At the PBEsol level, a substitutional Se impurity at the As site in monoclinic ordered GaP$_{0.5}$As$_{0.5}$ in Cm, No. 8 (biaxial ε$_∥$ = -0.75% in (11$\bar{2}$0) ({110} in cubic indices), 11.1% Se) shows a lattice constant a of 6.743 Å, a lattice constant b of 3.958 Å, a lattice constant c of 6.745 Å, a mean distance from the doped site to its 4 nearest neighbours of 2.518 Å and a change in volume per atom of 0.501 %. According to PBEsol, MgO2 in R-3m has a lattice constant a of 3.170 Å and a lattice constant c of 10.39 Å. At the PBEsol level, antiperovskite OPbSr$_3$ shows a lattice constant a of 5.115 Å. In the lab, it shows a = 5.151 Å (cubic antiperovskite). At the PBE+D3(BJ) level, a substitutional As impurity at the Te site (site 1 of 2) in trigonal ordered In$_{0.75}$Ga$_{0.25}$Te$_{0.5}$Se$_{0.5}$ in P3m1, No. 156 (1-in-8 replacement) shows a lattice constant a of 4.112 Å, a lattice constant c of 16.78 Å, a mean distance from the doped site to its 3 nearest neighbours of 2.613 Å and a change in volume per atom of -1.939 %. According to PBE, monoclinic AlCu$_3$In$_2$O$_6$ in C2/m, No. 12 has a lattice constant a of 11.71 Å, a lattice constant b of 3.185 Å and a lattice constant c of 9.515 Å. At the PBE level, S substituting for As (site 2 of 2) in In4PAs3 in Pmm2 (under +3.6% of biaxial strain in the (001) plane, 16.7% S) shows a lattice constant a of 4.492 Å, a lattice constant b of 8.998 Å, a lattice constant c of 5.897 Å, a mean distance from the doped site to its 4 nearest neighbours of 2.733 Å and a change in volume per atom of 0.294 %. According to PBEsol, trigonal Se$_2$Sn$_3$Te in P$\bar{3}$m1, No. 164 has a lattice constant a of 4.286 Å and a lattice constant c of 10.49 Å. According to r²SCAN, a substitutional C impurity at the B site (site 1 of 4) in orthorhombic B$_4$LuRu in Pbam, No. 55 (6.25% C-doped) has a lattice constant a of 5.866 Å, a lattice constant b of 11.31 Å, a lattice constant c of 3.515 Å, a mean distance from the doped site to its 3 nearest neighbours of 1.740 Å and a change in volume per atom of -0.760 %. At the r²SCAN level, monoclinic Al$_6$As$_5$P in Pm, No. 6 shows a lattice constant a of 6.907 Å, a lattice constant b of 3.991 Å, a lattice constant c of 9.770 Å, a density of 3.498 g/cm³, a mean distance to the nearest neighbour of 2.428 Å and a β of the conventional cell of 90.03 °. At the PBE level, a substitutional Ga impurity at the Si site in B20 NiSi (1-in-16 replacement) shows a lattice constant a of 4.526 Å, a mean distance from the doped site to its 7 nearest neighbours of 2.496 Å and a change in volume per atom of 0.484 %. According to PBE, a substitutional In impurity at the Ir site in tetragonal Ir$_2$Pd in I4/mmm, No. 139 (1-in-18 replacement) has a lattice constant a of 2.763 Å, a lattice constant c of 11.77 Å, a mean distance from the doped site to its 12 nearest neighbours of 2.777 Å and a change in volume per atom of 1.285 %. According to r²SCAN, monoclinic ordered Ga$_{0.2}$Al$_{0.8}$Sb in Cm, No. 8 has a lattice constant a of 7.551 Å, a lattice constant b of 21.81 Å and a lattice constant c of 4.372 Å. According to PBEsol, a substitutional Si impurity at the B site (site 1 of 3) in rhombohedral Al$_2$B$_3$N$_5$ in R3m, No. 160 (1-in-12 replacement) has a lattice constant a of 2.796 Å, a lattice constant c of 34.71 Å, a mean distance from the doped site to its 4 nearest neighbours of 1.766 Å and a change in volume per atom of 1.876 %. At the PBE level, tetragonal AsGa in I$\bar{4}$m2, No. 119 (with +1% equibiaxial strain applied parallel to (001)) shows a lattice constant a of 4.119 Å and a lattice constant c of 5.719 Å. At the r²SCAN level, Tl substituting for Cs in CsTaTe3 in P63/mmc (1 in 6) (remark: doubtful: the cells may differ in a second way, such as a distortion that only some of them made, so their differences needn't come from the stated change) shows a lattice constant a of 8.155 Å, a lattice constant c of 6.366 Å, a mean distance from the doped site to its 12 nearest neighbours of 3.968 Å and a change in volume per atom of -2.094 %. At the PBE level, a substitutional Al impurity at the Sn site in wurtzite CSn (biaxial ε$_∥$ = -0.75% on (0001), doping level 1/18) shows a lattice constant a of 3.564 Å, a lattice constant c of 5.866 Å, a mean distance from the doped site to its 4 nearest neighbours of 2.066 Å and a change in volume per atom of -0.486 %. According to PBEsol, a substitutional As impurity at the Se site in orthorhombic ordered ZnS$_{0.75}$Se$_{0.25}$ in Pmm2, No. 25 (1-in-4 replacement) has a lattice constant a of 3.790 Å, a lattice constant b of 7.693 Å, a lattice constant c of 5.478 Å, a mean distance from the doped site to its 4 nearest neighbours of 2.387 Å and a change in volume per atom of 0.015 %. According to PBEsol, a substitutional Al impurity at the Co site (next to 10 Co and 2 Ru) in monoclinic Co$_6$Ru in C2/m, No. 12 (4.17% Al-doped) has a lattice constant a of 7.868 Å, a lattice constant b of 3.512 Å, a lattice constant c of 5.553 Å, a mean distance from the doped site to its 12 nearest neighbours of 2.529 Å and a change in volume per atom of 0.843 %. According to PBEsol, a substitutional B impurity at the Ge site (site 2 of 2) in orthorhombic Ge$_2$O$_8$SnW in Cmm2, No. 35 (1-in-4 replacement) has a lattice constant a of 6.532 Å, a lattice constant b of 6.509 Å, a lattice constant c of 6.219 Å, a mean distance from the doped site to its 6 nearest neighbours of 2.030 Å and a change in volume per atom of 1.785 %. At the PBEsol level, a substitutional N impurity at the C site in rhombohedral CGePb$_2$ in R3m, No. 160 (14.3% N-doped) shows a lattice constant a of 4.061 Å, a lattice constant c of 20.91 Å, a mean distance from the doped site to its 4 nearest neighbours of 2.400 Å and a change in volume per atom of 0.459 %. At the r²SCAN level, a substitutional F impurity at the O site in tetragonal In$_2$MnO$_4$ in I4$_1$/amd, No. 141 (1-in-16 replacement) shows a lattice constant a of 6.431 Å, a lattice constant c of 9.086 Å, a mean distance from the doped site to its 4 nearest neighbours of 2.339 Å and a change in volume per atom of 1.998 %. At the PBEsol level, a substitutional W impurity at the Mo site (site 1 of 2) in monoclinic Mo$_3$N$_4$Ta in C2/m, No. 12 (8.33% W-doped) shows a lattice constant a of 12.39 Å, a lattice constant b of 2.862 Å, a lattice constant c of 4.915 Å, a mean distance from the doped site to its 6 nearest neighbours of 2.169 Å and a change in volume per atom of 0.076 %. At the LDA level, hexagonal HfN$_2$Ta in P$\bar{6}$m2, No. 187 shows a lattice constant a of 2.996 Å, a lattice constant c of 5.477 Å, a density of 15.11 g/cm³, a mean distance to the nearest neighbour of 2.192 Å and a shortest distance between two atoms of 2.177 Å. According to r²SCAN, orthorhombic Ag$_{12}$SbSn$_3$ in Pmm2, No. 25 has a lattice constant a of 4.803 Å, a lattice constant b of 6.065 Å and a lattice constant c of 10.43 Å.